CuV2O6 [P-1] by hybrid DFT (HSE06) (remark: the magnetic order is undecided) → maximum on-site magnetic moment 0.76 μB, saturation magnetic polarisation Js 0.10 T; vs experiment: ordered moment = 0.72 μB (triclinic, for Cu, 0 K, powder neutron diffraction with NMR extrapolation)
tetragonal Ag₂HgSiS₄ [I4̄2m, No. 121] by the RPA on the bulk modulus (on r2SCAN's orbitals) → random phase approximation (RPA) bulk modulus B 66.6 GPa
GdHg3 [P63/mmc], (10-10) surface by DFT (r2SCAN) → specific surface energy 0.61 J/m²
ScV2O4 [I41/amd] by DFT (r2SCAN) → G-modulus 48 GPa, elastic modulus 134 GPa